GGA-PBEsol run on InAlIr₂O₈ (P1̄, No. 2) finished: formation enthalpy = -1.4 eV per atom
mBJ run on GaAl₂B₃N₆ (P31m, No. 157), neutral B vacancy, 36-atom cell finished: total spin moment per cell = 3 μB, highest spin magnetic moment among all atomic sites = 0.546 μB
DFT-LDA run on (112̄0) Sn₂Pd₄ScY surface (R3̄m, No. 166), 11.6 Å film finished: calculated band gap E_g = 0.0 eV
LDA+SOC run on OsK₂RbO₄ (I4̄m2, No. 119) finished: highest spin magnetic moment among all atomic sites = 0.510 μB, largest magnitude of the atomic orbital moment μ_L = 0.060 μB
rVV10 run on CoPt3Se8 (R-3m), sheet, 1 layer finished: work function φ = 5.7 eV
GGA-PBEsol run on AlGaS₃, neutral S vacancy (next to 2 Al and 1 Ga) in a sheet, 20-atom cell (remark: doubtful) finished: ionization potential (IP) = 6.0 eV
HSE run on 3R beta-CuCNS (R3m, No. 160), Co on the Cu site, 12.5% Co (remark: doubtful) finished: calculated maximum gap around the Fermi energy = 1.527 eV [measured: undoped CuCNS (beta, hexagonal (rhombohedral), R3m): band gap = 3.6 eV (powder, UV-visible absorption)]
vdW-DF-C09 run on (100) SnInPd₂Sr surface (P4/nmm, No. 129), 7.0 Å film finished: N(E) within ~0.2 eV of E_F = 0.550 states/eV per atom
DFT-LDA run on (010) RuSbAs surface (P2₁/c, No. 14), 12.8 Å film finished: ionization potential (IP) = 5.0 eV
rMS-RPBEl run on In₁₁Sr₃ (C2/m, No. 12), K on the Sr site (12-fold site), 1 in 6 finished: N(E) within ~0.4 eV of E_F = 0.378 states/eV per atom
HSE run on Zn₄CsAs₃ (P4/mmm, No. 123), neutral As vacancy (4-fold site), 32-atom cell finished: calculated maximum gap around the Fermi energy = 0.667 eV, calculated energy gap between occupied and unoccupied states = 0.000 eV
rVV10 run on InBi₃Sb₂Te₉ (Cm, No. 8) finished: volume = 35 Å3/atom
SG4 run on AlInNi₂Pd₂Ti₂ (P4̄m2, No. 115), Ag on the Pd site, 1 in 8 finished: N(E) within ~0.4 eV of E_F = 0.755 states/eV per atom
r²SCAN run on MnBa₃N₃ (P6₃/m, No. 176), Ca on the Ba site, 1 in 12 (remark: doubtful: the cells may be in different spin or electronic states, so their differences needn't come from the stated change) finished: N(E) within ~0.4 eV of E_F = 0.326 states/eV per atom, spin polarization near E_F = 61.62 %, total spin moment per cell = 5.937 μB, highest spin magnetic moment among all atomic sites = 1.269 μB
HSE run on (010) NiCoZr₂ surface (P2₁/m, No. 11), 8.0 Å film finished: calculated band gap E_g = 0.0 eV
r2SCAN+rVV10 run on Au9Cu8Ag (Cm), far pair finished: N(E) within ~0.4 eV of E_F = 0.295 states/eV per atom